Calculations on MnSiO3 clinopyroxene with RPBE yield a spin moment of Mn of 3.86 μB.

As measured, MnHoO3 (P63cm) has an ordered moment of 3.5 μB (hexagonal YMnO3 type, for Mn, neutron diffraction). With vdW-DF2, we obtain for MnHoO3 [P63cm] (remark: 4f moments left out) a spin moment of Mn of 3.08 μB.

In experiments on BaMnO3 (hexagonal, P63/mmc), the ordered moment is 3 μB (for Mn, 1.8 K). Calculations on BaMnO3 [P63mc] with HSE06+D3 yield a spin moment of Mn of 2.52 μB.

When Mn5Si3 (P63/mcm) is measured, the ordered moment is 2.3 μB (for Mn, the largest of the sites' moments). With PBE, we obtain for D8₈ Mn5Si3 a spin moment of Mn of 2.62 μB.

Calculations on half-Heusler SnIrMn with PBE+D3 yield a spin moment of Mn of 3.43 μB.

Experiment gives MnBr2 (P-3m1) an ordered moment of 5 μB (trigonal, for Mn, 1.35 K). Calculations on MnBr2 [P-3m1] with MS2 yield a spin moment of Mn of 4.47 μB.

With r²SCAN+rVV10, we obtain for braunite Mn7SiO12 a spin moment of Mn of 4.09 μB.

Measurements on MnS (F-43m) find an ordered moment of 5 μB (β, zinc blende, for Mn). Calculations on beta-MnS [F-43m] with LDA yield a spin moment of Mn of 0.17 μB.

Measurements on MnNiSb (F-43m) find an ordered moment of 3.79 μB (for Mn, at 15 K, by polarised neutron scattering) and an ordered moment of 0.19 μB (for Ni, at 15 K, by polarised neutron scattering). With vdW-DF2, we obtain for half-Heusler MnNiSb [F-43m] a spin moment of Mn of 3.70 μB and a spin moment of Ni of 0.25 μB.

Calculations on 2-MnP4 [P-1] with RPBE yield a spin moment of Mn of 0.00 μB.

Calculations on wolframite-type MnMoO4 [P2/c] with PBE+D3 (remark: D3 may have made this false) yield a spin moment of Mn of 3.73 μB.

Experiment gives MnPSe3 (R-3) an ordered moment of 4.74 μB (for Mn, 4.2 K, neutron powder diffraction). Calculations on MnPSe3 [R-3] with PBEsol yield a spin moment of Mn of 4.08 μB.

Calculations on MnB4 [P21/c] with BEEF-vdW yield a spin moment of Mn of 0.00 μB.

Experiment gives MnCO3 (R-3c) an ordered moment of 5 μB (calcite, for Mn). With r²SCANh, we obtain for rhodochrosite (MnCO3) [R-3c] a spin moment of Mn of 4.30 μB.

When Al2MnO4 (Fd-3m) is measured, the ordered moment is 3.3 μB (spinel, for Mn, neutron diffraction). With LDA, we obtain for Al2MnO4 spinel [Fd-3m] a spin moment of Mn of 3.73 μB.

Calculations on MnCu6La4S10 [P-1] with vdW-DF3-opt2 yield a spin moment of Mn of 4.12 μB.